Task: estimate the DFT (PBEsol) result for GaN, layered hexagonal, buckling suppressed by constraint, Sc dopant on 41.7% of cation sites (epitaxially strained to the (0001) plane of the wurtzite phase at +2% biaxial strain, single Ga<sub>28</sub>Sc<sub>20</sub>N<sub>48</sub> SQS) (remark: not checked against measurements).
Answer: lattice parameter a 3.398 Å and c-axis length 4.641 Å

Q: What does DFT-LDA give for perovskite-phase SrTiO<sub>3</sub> with In occupying 1 of the Ti sites and F occupying 1 of the O sites in 4 formula units (stress-free P1 cell, most stable ordering found, pseudocubic frame with a ≤ b ≤ c) (remark: not checked against measurements)?
A: The lattice parameter a is 3.870 Å, the cell parameter along the b axis is 3.931 Å, the cell length c is 3.944 Å, the cell volume per formula unit is 60.00 Å3, the mean bridging-anion bond angle between neighbouring octahedra is 164.6 ° and the maximum deviation from 90° of the angles between lattice vectors is 0.3 °.

Task: estimate the r2SCAN+rVV10 result for ZnO (wurtzite), Na content 16.7% and Ga content 16.7% of cation sites (zero stress, one Zn<sub>32</sub>Na<sub>8</sub>Ga<sub>8</sub>O<sub>48</sub> special quasirandom structure (SQS)) (remark: not checked against measurements).
Answer: lattice parameter a 3.274 Å and c-axis length 5.221 Å

Task: estimate the r2SCAN+rVV10 result for perovskite CaHfO3 ((110) film at -2% biaxial strain, space group Pnma, pseudocubic axes a ≤ b) (remark: not checked against measurements).
Answer: lattice parameter a 3.986 Å, cell parameter along the b axis 3.986 Å, cell length c 3.897 Å, cell volume per formula unit 61.85 Å3, mean bridging-anion bond angle between neighbouring octahedra 145.4 ° and maximum deviation from 90° of the angles between lattice vectors 2.5 °

Task: estimate the DFT-LDA result for wurtzite GaN with Ca on 12.5% of the cation sites and Hf on 12.5% of the cation sites (stress-free, one quasi-random Ga36Ca6Hf6N48 cell) (remark: not checked against measurements).
Answer: lattice parameter a 3.281 Å and c-axis length 5.203 Å

Task: estimate the DFT (PBEsol) result for HfO<sub>2</sub> (polar orthorhombic, No. 29) doped with Al and Nb on 12.5% and 12.5% of the cation sites respectively (zero stress, one Hf<sub>24</sub>Al<sub>4</sub>Nb<sub>4</sub>O<sub>64</sub> special quasirandom structure (SQS)) (remark: not checked against measurements).
Answer: lattice parameter a 5.270 Å, unit-cell edge b 4.942 Å and c-axis length 5.007 Å

Q: What does DFT-LDA give for wurtzite Al<sub>0.67</sub>Sc<sub>0.33</sub>N:Mg (6.25% of cation sites) with compensating N vacancies (2.08% of N sites) (zero stress, one Al<sub>29</sub>Sc<sub>16</sub>Mg<sub>3</sub>N<sub>47</sub> special quasirandom structure (SQS)) (remark: not checked against measurements)?
A: The lattice parameter a is 3.274 Å and the c-axis length is 4.893 Å.

Q: What does DFT-LDA give for a (111) SrTiO<sub>3</sub>/CaHfO<sub>3</sub> perovskite SL (2 and 2 cation planes in turn, stress-free, space group R3, pseudocubic axes a ≤ b ≤ c) (remark: not checked against measurements)?
A: The lattice parameter a is 3.922 Å, the cell parameter along the b axis is 3.922 Å, the cell length c is 3.922 Å, the cell volume per formula unit is 60.32 Å3, the mean bridging-anion bond angle between neighbouring octahedra is 156.2 ° and the maximum deviation from 90° of the angles between lattice vectors is 0.6 °.

Task: estimate the r2SCAN+rVV10 result for GaN, layered hexagonal, buckling suppressed by constraint, In dopant on 33.3% of cation sites (epitaxially strained to the (0001) plane of the wurtzite phase at 0% biaxial strain, single Ga<sub>32</sub>In<sub>16</sub>N<sub>48</sub> SQS) (remark: not checked against measurements).
Answer: lattice parameter a 3.295 Å and c-axis length 5.268 Å

Q: What does DFT-LDA give for Ga-substituted anatase TiO<sub>2</sub> with 2 Ga on the Ti sublattice and 1 vacancy on the O sublattice per 8 f.u. (lowest in energy of the arrangements tried, relaxed to σ<sub>ij</sub> = 0, C2/m space group, indexed on the ideal anatase cell with a ≤ b) (remark: not checked against measurements; the anatase cell is probably only metastable)?
A: The lattice parameter a is 3.574 Å, the cell parameter along the b axis is 3.809 Å, the cell length c is 10.017 Å, the cell volume per formula unit is 33.95 Å3 and the maximum deviation from 90° of the angles between lattice vectors is 5.1 °.

Task: estimate the DFT (r2SCAN) result for layered hexagonal (held flat) AlN with Y on 25% of the cation sites (stress-free, one quasi-random Al36Y12N48 cell) (remark: not checked against measurements).
Answer: lattice parameter a 3.459 Å and c-axis length 4.477 Å

Q: What does RPBE give for Rh<sub>2</sub>LiGe (Fm-3m)?
A: The lattice parameter a is 5.956 Å.

Q: What does r2SCAN+rVV10 give for Lu-substituted wurtzite Al<sub>0.75</sub>Sc<sub>0.25</sub>N (12.5% cation-site substitution) (zero stress, one Al<sub>30</sub>Sc<sub>12</sub>Lu<sub>6</sub>N<sub>48</sub> special quasirandom structure (SQS)) (remark: not checked against measurements)?
A: The lattice parameter a is 3.308 Å and the c-axis length is 5.005 Å.

Q: What does DFT (PBEsol) give for wurtzite AlN doped with Sc (41.7% of all cation sites), with the dopants filling adjacent c-planes in sequence (Al<sub>28</sub>Sc<sub>20</sub>N<sub>48</sub> periodic cell, no epitaxial constraint, relaxed lattice)?
A: The lattice parameter a is 3.273 Å and the c-axis length is 5.141 Å.

Task: estimate the r2SCAN+rVV10 result for Bi-doped rutile TiO<sub>2</sub> with 1 Bi replacing Ti and 1 interstitial H per 8 formula units (most stable ordering identified (P1), optimized at zero stress, undistorted rutile axes labeled so that a ≤ b) (remark: not checked against measurements).
Answer: lattice parameter a 4.681 Å, cell parameter along the b axis 4.814 Å, cell length c 3.037 Å, cell volume per formula unit 34.13 Å3 and maximum deviation from 90° of the angles between lattice vectors 4.0 °

In the lab, SnNi2Lu6 (Immm) shows a = 9.141, b = 9.279, c = 9.71 Å (diffraction, on the paper's own axes).
Q: What does DFT (r2SCAN) give for SnNi<sub>2</sub>Lu<sub>6</sub> (Immm) (lattice parameters a < b < c)?
A: The lattice parameter a is 9.125 Å, the unit-cell edge length b is 9.364 Å and the unit cell dimension c is 9.830 Å.

Q: What does r2SCAN+rVV10 give for GaN (wurtzite), Mg content 4.17% and Hf content 4.17% of cation sites (zero stress, one Ga<sub>44</sub>Mg<sub>2</sub>Hf<sub>2</sub>N<sub>48</sub> special quasirandom structure (SQS)) (remark: not checked against measurements)?
A: The lattice parameter a is 3.200 Å and the c-axis length is 5.188 Å.

Task: estimate the r2SCAN+rVV10 result for zinc blende GaN with B on 6.25% of the cation sites (stress-free, one quasi-random Ga45B3N48 cell) (remark: not checked against measurements).
Answer: lattice parameter a 4.435 Å

As measured, NiZn (P4/mmm) has a = 2.76, c = 3.22 Å (β1, tetragonal AuCu type).
Task: estimate the DFT (PBEsol) result for β1-NiZn (P4/mmm).
Answer: lattice parameter a 2.6657 Å and unit cell dimension c 3.2287 Å

Q: What does r2SCAN+rVV10 give for Al<sub>0.75</sub>Sc<sub>0.25</sub>N (wurtzite), Mg content 2.08% and Zr content 2.08% of cation sites (zero stress, one Al<sub>34</sub>Sc<sub>12</sub>ZrMgN<sub>48</sub> special quasirandom structure (SQS)) (remark: not checked against measurements)?
A: The lattice parameter a is 3.236 Å and the c-axis length is 5.010 Å.

Task: estimate the r2SCAN+rVV10 result for layered hexagonal (held flat) AlN with Sc on 37.5% of the cation sites (stress-free, one quasi-random Al30Sc18N48 cell).
Answer: lattice parameter a 3.448 Å and c-axis length 4.292 Å

Task: estimate the DFT-LDA result for polar orthorhombic (Pca21) Hf0.5Zr0.5O2 with Be on 3.12% of the cation sites and compensating vacancies on 1.56% of the O sites ((001) film at 0% biaxial strain, one quasi-random Zr16Hf15BeO63 cell) (remark: not checked against measurements).
Answer: lattice parameter a 5.191 Å, unit-cell edge b 4.995 Å and c-axis length 5.031 Å

Q: What does DFT-LDA give for Al<sub>0.83</sub>Sc<sub>0.17</sub>N, layered hexagonal, buckling suppressed by constraint, Y dopant on 16.7% of cation sites (zero stress, one Al<sub>32</sub>Sc<sub>8</sub>Y<sub>8</sub>N<sub>48</sub> special quasirandom structure (SQS)) (remark: not checked against measurements)?
A: The lattice parameter a is 3.452 Å and the c-axis length is 4.360 Å.

Task: estimate the DFT (PBEsol) result for Mg/Si co-doped zinc-blende GaN (12.5% Mg and 12.5% Si, as fractions of cation sites) (zero stress, one Ga<sub>36</sub>Mg<sub>6</sub>Si<sub>6</sub>N<sub>48</sub> special quasirandom structure (SQS)) (remark: not checked against measurements).
Answer: lattice parameter a 4.478 Å

Task: estimate the r2SCAN+rVV10 result for ZrO<sub>2</sub> (polar orthorhombic, No. 29) doped with Sr and Mo on 6.25% and 6.25% of the cation sites respectively (zero stress, one Zr<sub>28</sub>Sr<sub>2</sub>Mo<sub>2</sub>O<sub>64</sub> special quasirandom structure (SQS)) (remark: not checked against measurements).
Answer: lattice parameter a 5.291 Å, unit-cell edge b 5.092 Å and c-axis length 5.116 Å

Q: What does DFT (r2SCAN) give for AlN (wurtzite), Mg content 4.17% and Hf content 4.17% of cation sites (zero stress, one Al<sub>44</sub>Mg<sub>2</sub>Hf<sub>2</sub>N<sub>48</sub> special quasirandom structure (SQS)) (remark: not checked against measurements)?
A: The lattice parameter a is 3.139 Å and the c-axis length is 4.998 Å.

Task: estimate the DFT (r2SCAN) result for rock salt GaN with Zn on 2.08% of the cation sites and O on 2.08% of the anion sites (stress-free, one quasi-random Ga47ZnN47O cell) (remark: not checked against measurements).
Answer: lattice parameter a 4.221 Å

Task: estimate the r2SCAN+rVV10 result for polar orthorhombic (Pca21) ZrO2 ((001) film at +2% biaxial strain) (remark: not checked against measurements).
Answer: lattice parameter a 5.376 Å, unit-cell edge b 5.162 Å and c-axis length 5.025 Å

When SrSi (Cmcm) is measured, a = 4.83, b = 11.33, c = 4.04 Å (diffraction, on the paper's own axes).
Q: What does RPBE give for CrB-type SrSi (c < a < b setting)?
A: The lattice parameter a is 4.867 Å, the unit-cell edge length b is 11.520 Å and the unit cell dimension c is 4.088 Å.

Task: estimate the DFT-LDA result for Lu-substituted wurtzite Ga<sub>0.75</sub>Sc<sub>0.25</sub>N (4.17% cation-site substitution) (zero stress, one Ga<sub>34</sub>Sc<sub>12</sub>Lu<sub>2</sub>N<sub>48</sub> special quasirandom structure (SQS)) (remark: not checked against measurements).
Answer: lattice parameter a 3.262 Å and c-axis length 5.153 Å

Q: What does r2SCAN+rVV10 give for Pca2_1 ZrO<sub>2</sub>:(La,Ce) with 12.5% La and 6.25% Ce on the cation sublattice and 3.12% charge-compensating V_O on the O sublattice (zero stress, one Zr<sub>26</sub>La<sub>4</sub>Ce<sub>2</sub>O<sub>62</sub> special quasirandom structure (SQS)) (remark: not checked against measurements; the polar phase is strongly distorted)?
A: The lattice parameter a is 5.295 Å, the unit-cell edge b is 5.185 Å and the c-axis length is 5.189 Å.

Task: estimate the DFT (r2SCAN) result for Si-doped layered hexagonal Al<sub>0.75</sub>Sc<sub>0.25</sub>N with charge-compensating cation vacancies (Si on 12.5%, vacancies on 4.17% of cation sites), layers held flat (zero stress, one Al<sub>28</sub>Sc<sub>12</sub>Si<sub>6</sub>N<sub>48</sub> special quasirandom structure (SQS)) (remark: not checked against measurements).
Answer: lattice parameter a 3.381 Å and c-axis length 4.265 Å